Calculated properties

## GdPd3 (space group Pm-3m), +1.6% biaxial strain in the (110) plane, other dimensions held
DFT (PBEsol) results
net magnetic moment μ: 1.8 μB/atom
observed: unstrained GdPd3 (cubic AuCu3 type, Pm-3m): saturation moment per atom = 1.75 μB (1.8 K, isothermal magnetisation)

## EuAgBi (space group P6_3/mmc)
PET-OMat-S (machine-learned potential) results
V/N: 29 Å³ per atom
observed: volume = 27.94 Å³/atom (diffraction)

## C, sheet, +2.4% biaxial strain in its plane
r2SCAN meta-GGA results
energy relative to the unstrained structure: 37.59 meV/atom
avg. in-plane σ_2D (tension > 0): 9.194 N/m

## cubic perovskite YAlO3, under 2 GPa pressure
DFT (PBEsol) results
ρ: 5.526 g/cm3
mean NN distance: 1.985 Å
minimum distance from Al to any other atom: 1.833 Å
observed: YAlO3 (orthorhombic, Pnma): density = 5.35 g/cm³ (single crystal, undoped)

## NbP (space group F-43m)
revPBE results
ΔE_f: -0.1 eV atom⁻¹

## ZrO2 (space group Pca21), +2% biaxial strain in the (100) plane, other dimensions held
DFT (PBEsol) results
lowest optical phonon frequency at Γ (imaginary shown as negative): 115.4 cm-1
orientationally averaged electronic relative permittivity ε_r,∞: 5.534
directionally averaged long-wavelength refractive index: 2.353
observed: unstrained ZrO2 (phase not stated): electronic permittivity = 4.8 (from refractive index squared), refractive index = 2.1 (at 633 nm)

## PdAg4Cd2In (space group R-3m), under 1.5 GPa pressure
DFT (PBE) results
volume change: -1.736 %

## LiBiO3 (space group R-3)
DFT (PBE) results
ρ: 6.717 g/cm3
mean NN distance: 2.116 Å
unit cell dimension a: 5.533 Å
c: 14.76 Å
mean distance d_avg of the 6 nearest atoms from the Li site: 2.295 Å